DFT results

## monoclinic LaO₈Ta₂Y (#3), +2.4% biaxial strain in the (001) plane, other dimensions held
DFT-PBE results
mean distance to the closest neighbouring atom: 2.019 Å
shortest Ta nearest-neighbour distance: 1.898 Å
maximum distance from Ta to its first-shell neighbors: 2.230 Å

## cubic Ga₄O (#215)
DFT (LDA) results
formation energy per atom: -0.32 eV atom⁻¹

## tetragonal O₆Pb₂TiZr (#99)
MACE-MPA-0 (machine-learned potential) results
atomic volume: 14.7 Å^3/atom

## rhombohedral Ag₄GaLa₂Pb (#166)
DFT-PBEsol results
remark: doubtful: it includes the strain energy of another functional's geometry
formation energy per atom: -0.31 eV atom⁻¹

## tetragonal CrHfN₂ (#123)
DFT-PBEsol results
atomic volume: 10.3 Å^3/atom

## trigonal Hg₂SSe₂TeZn₂ (#156)
Stillinger-Weber (force field) results
lowest ω_opt(Γ) (< 0 if imaginary): 34.82 1/cm

## hexagonal LaNiZn (#189)
DFT (LDA) results
electronic density of states near the Fermi level (within about 0.2 eV): 0.725 states/eV per atom

## orthorhombic AlAs₈In₇ (#25), +1.5% biaxial strain in the (001) plane
DFT-PBEsol results
atomic volume: 27.9 Å^3/atom

## Tl9Sb2AsS9 (P3m1), +2% biaxial strain in the (11-20) plane
DFT-PBE results
me*: 0.62 m₀

## ZrTi5N6 (C2/m)
PET-OMat-S (machine-learned potential) results
remark: without LO-TO splitting
maximum zone-center phonon frequency (no LO-TO splitting): 579 1/cm

## wurtzite InN (P63mc)
r²SCAN+D3(BJ) results
atomic volume: 15.5 Å^3/atom
experimental value: volume = 15.39 Å³/atom (diffraction)

## orthorhombic NbO₅Ta (#31), -1.5% biaxial strain in the (010) plane
DFT-PBEsol results
unit-cell parameter a: 3.776 Å
length of lattice vector b: 3.939 Å
lattice constant c: 12.76 Å
density: 6.192 g/cm³
mean distance to the closest neighbouring atom: 1.863 Å
shortest Nb nearest-neighbour distance: 1.786 Å

## orthorhombic AuInO₆Zr₂ (#25)
DFT-PBEsol results
me*: 0.51 m₀

## Ni4GeSi3 (R3), -0.5% biaxial strain in the (0001) plane
DFT-PBE results
atomic volume: 11.9 Å^3/atom

## monoclinic Co₄MnP₄W₃ (#6), +1.6% biaxial strain in the (010) plane
DFT-PBEsol results
atomic volume: 11.8 Å^3/atom

## GaAlNP (P3m1), +1.6% biaxial strain in the (0001) plane
DFT-PBE results
atomic volume: 16.1 Å^3/atom

## GaInSSe, sheet, -1% uniaxial strain along a shortest lattice vector
HSE03 results
IP: 6.30 eV

## tetragonal O₂Zr (#137)
PET-MAD-S 1.6+D3(BJ) (machine-learned potential) results
remark: without LO-TO splitting
maximum zone-center phonon frequency (no LO-TO splitting): 653 1/cm
experimental value: highest zone-centre phonon = 648 cm⁻¹ (tetragonal, powder, Raman spectroscopy)

## cubic BSc₃Tl (#221)
DFT-PBE results
atomic volume: 20.6 Å^3/atom
experimental value: volume = 18.47 Å³/atom (diffraction)

## trigonal Al₂As₃In (#156), +1.6% uniaxial strain along [0001]
GW (G0W0 from PBE) results
theoretical energy band gap: 1.18 eV

## Bi4P (I4/mmm)
DFT-PBE results
remark: doubtful: the k-mesh, or the interpolation on it, may be too coarse
electronic density of states near the Fermi level (within about 0.2 eV): 0.589 states/eV per atom

## hexagonal ScTe (#194), started as P63/mmc
DFT-PBEsol results
atomic volume: 24.2 Å^3/atom
experimental value: volume = 24.71 Å³/atom (293 K, diffraction)

## alpha-SSn
DFT (LDA) results
isotropic shear modulus μ (Hill approximation): 27.99 GPa
Hill Young's modulus EH: 70.60 GPa
Hill-averaged Poisson ratio: 0.261
polycrystalline longitudinal elastic wave velocity vl: 3.983 km/s
vt (polycrystal): 2.264 km/s
experimental value: shear modulus = 23.11 GPa (polycrystal, 97% dense, ultrasonic speeds), Young's modulus = 39.6 GPa (ultrasonic pulse echo), Poisson's ratio = 0.37 (ultrasonic pulse echo), longitudinal speed of sound = 3715 m/s, or 3.715 km/s (ultrasonic pulse echo), transverse speed of sound = 1701 m/s, or 1.701 km/s (ultrasonic pulse echo)

## cubic O₂Si (#227), +2% biaxial strain in the (110) plane
DFT-PBE results
strain-induced change in total energy: 10.37 meV/atom
average of the two in-plane principal stresses (tension taken as positive): 4.954 GPa